Calculated properties

1. KTiSe<sub>2</sub> (R3m): PBEsol calculated energy band gap 0.00 eV
2. ordered Ge<sub>0.2</sub>Si<sub>0.8</sub>C (I-4m2), (001) biaxial strain, ε = +1.6%: LDA (remark: doubtful) orientationally averaged effective hole mass (harmonic average) 0.574 m₀
3. ordered Mg<sub>0.25</sub>Zn<sub>0.75</sub>Se (Pm-3m): PBEsol longitudinal wave velocity of the polycrystalline aggregate 4.713 km/s, polycrystalline shear wave velocity 2.546 km/s, Debye temperature from elastic wave velocities 318.6 K
4. CuS<sub>2</sub> (copper disulfide) (Cmcm), at p = 20 GPa: r²SCAN+rVV10 calculated energy band gap 0.00 eV; vs expt.: CuS2 (pyrite, Pa-3) at ambient pressure: band gap 0 eV (a metal, no gap)
5. LiBaF<sub>3</sub> (lithium barium fluoride) (Pm-3m), under +1.5% shear between [110] and [001]: PBEsol E(ε) − E(0) 0.424 meV/atom, shearing stress (τ) 0.736 GPa
6. ordered Sn<sub>0.4375</sub>Si<sub>0.5625</sub> (P3m1): PBE near-Fermi-level density of states (DOS, window half-width ≈ 0.4 eV) 0.295 states/eV per atom
7. InGaAsSb (P3m1), (0001) biaxial strain, ε = -2.4%: MACE-MPA-0 (machine-learned potential) volume 29.1 Å^3/atom
8. NaCd4P3 (R-3m): PBEsol (remark: without LO-TO splitting) highest optical phonon frequency at Γ 266 cm⁻¹
9. PtNiGe (Pm): SevenNet-0 (machine-learned potential) (remark: without LO-TO splitting) highest optical phonon frequency at Γ 273 cm⁻¹
10. Li6CdO4 (P42/nmc): PBE orientationally averaged effective hole mass (harmonic average) 1.697 m₀, G<sub>Hill</sub> 31.83 GPa, polycrystalline Young's modulus (Hill) 84.14 GPa, second-order elastic constant C<sub>11</sub> 125.6 GPa, second-order elastic constant C<sub>12</sub> 69.25 GPa
11. Ba3PbS4 (Pm-3m): PBEsol D<sub>calc</sub> 5.082 g/cm³, mean distance to the closest neighbouring atom 3.125 angstrom, lattice constant a 6.251 angstrom, average distance from the Pb site to its 6 nearest neighbors 3.125 angstrom
12. SnGe3 (P3m1): PBEsol+SOC (remark: doubtful) near-Fermi-level density of states (DOS, window half-width ≈ 0.2 eV) 0.088 states/eV per atom
13. Ag<sub>3</sub>In (Cm): PET-MAD-S 1.6 (machine-learned potential) volume 18.8 Å^3/atom; vs expt.: Ag3In (Pm-3m): volume 17.79 Å³/atom (diffraction)
14. NbP (niobium phosphide) (P-6m2), (0001) biaxial strain, ε = -0.75%: PET-MAD-S 1.6 (machine-learned potential) E(ε) − E(0) 1.548 meV/atom, mean biaxial stress (tension positive) -2.095 GPa
15. Fe<sub>3</sub>Co<sub>2</sub>Ni (P-3m1): MACE-MPA-0 (machine-learned potential) volume 11.7 Å^3/atom
16. GeSiCSn (Pmm2), at 5 GPa: PBEsol near-Fermi-level density of states (DOS, window half-width ≈ 0.2 eV) 0.260 states/eV per atom, average Fermi velocity 8.611 10⁵ m/s
17. CoAlNi<sub>2</sub> (R3m): PET-OMat-S (machine-learned potential) E<sub>form</sub> -0.11 eV atom⁻¹
18. alpha-aluminum fluoride (R-3c), at p = 8 GPa: PBE lattice constant a 4.664 angstrom, c-axis length 12.56 angstrom, D<sub>calc</sub> 3.535 g/cm³, mean distance to the closest neighbouring atom 1.804 angstrom, shortest Al nearest-neighbour distance 1.804 angstrom, longest Al bond length in the first coordination shell 1.804 angstrom; vs expt.: AlF3 (VF3 type, R-3c) at ambient pressure: a = 4.925, c = 12.448 Å; AlF3 (trigonal, R-3c) at ambient pressure: density 3.1 g/cm³
19. Li<sub>2</sub>PtCd (F-43m), at the lattice parameters of Li<sub>2</sub>PtGa: PET-OMAD-S (machine-learned potential) second-order elastic constant C<sub>11</sub> 141.2 GPa, second-order elastic constant C<sub>12</sub> 145.9 GPa, second-order elastic constant C<sub>44</sub> 40.89 GPa
20. Co<sub>4</sub>GaGe<sub>3</sub> (Pmc2<sub>1</sub>): WC near-Fermi-level density of states (DOS, window half-width ≈ 0.4 eV) 0.844 states/eV per atom
21. Cu2In2S3Se (C2): PBEsol lattice constant a 12.49 angstrom, length of lattice vector b 5.553 angstrom, c-axis length 5.550 angstrom, D<sub>calc</sub> 5.120 g/cm³, mean distance to the closest neighbouring atom 2.347 angstrom, β (conventional cell) 116.3 deg
22. Mo<sub>3</sub>Ru<sub>5</sub> (Pmm2), (001) biaxial strain, ε = -1.5%: r²SCAN near-Fermi-level density of states (DOS, window half-width ≈ 0.2 eV) 0.977 states/eV per atom, E(ε) − E(0) 11.13 meV/atom, mean biaxial stress (tension positive) -8.239 GPa
23. NiCu<sub>2</sub>Al (P2/m), (001) biaxial strain, ε = +1%: MS2 calculated energy band gap 0.00 eV
24. MoSeO4 (P2/m), at 7.5 GPa: r²SCAN calculated energy band gap 0.00 eV
25. α-platinum dioxide (P-3m1): GW (G₀W₀@PBE) calculated energy band gap 2.50 eV; vs expt.: PtO2 (P-3m1): band gap 1.3 eV (film, optical)
26. GaYN2 (Pmc21): SevenNet-l3i5 (machine-learned potential) E<sub>form</sub> -0.92 eV atom⁻¹
27. C54 titanium disilicide (Fddd), (001) biaxial strain, ε = +2%: LDA near-Fermi-level density of states (DOS, window half-width ≈ 0.2 eV) 0.357 states/eV per atom, mean biaxial stress (tension positive) 6.255 GPa
28. cubic perovskite barium ruthenate (Pm-3m), at p = 2 GPa: HSEsol (remark: doubtful) net spin moment 0.40 μB per atom; vs expt.: BaRuO3 (3C cubic perovskite, Pm-3m) at ambient pressure: saturation moment per atom 0.16 μB
29. rocksalt yttrium monoselenide: LDA second-order elastic constant C<sub>44</sub> 16.33 GPa, Hill-averaged Poisson ratio 0.320, longitudinal wave velocity of the polycrystalline aggregate 4.873 km/s, polycrystalline shear wave velocity 2.506 km/s, Debye temperature from elastic wave velocities 296.7 K
30. PbCaSn<sub>2</sub>O<sub>6</sub> (P4/mmm): MACE-MPA-0 (machine-learned potential) volume 13.7 Å^3/atom
31. orthorhombic lanthanum lutetium oxide, (010) biaxial strain, ε = +1.6%: MACE-MPA-0 (machine-learned potential) volume 14.9 Å^3/atom
32. TaTi<sub>2</sub>C<sub>3</sub> (P-6m2): PBEsol volume 12.2 Å^3/atom